First-principles data

RPBE gives cubic Laves phase Fe2Zr a spin moment of Zr of 0.49 μB and a spin moment of Fe of 2.05 μB. In the lab, Fe2Zr (Fd-3m) shows an ordered moment of -0.32 μB (single crystal, for Zr, 4.2 K, polarized and unpolarized neutron diffraction) and an ordered moment of 2.11 μB (for Fe, leaving out a diffuse negative magnetisation, at 4.2 K, by polarised neutron diffraction, on a single crystal).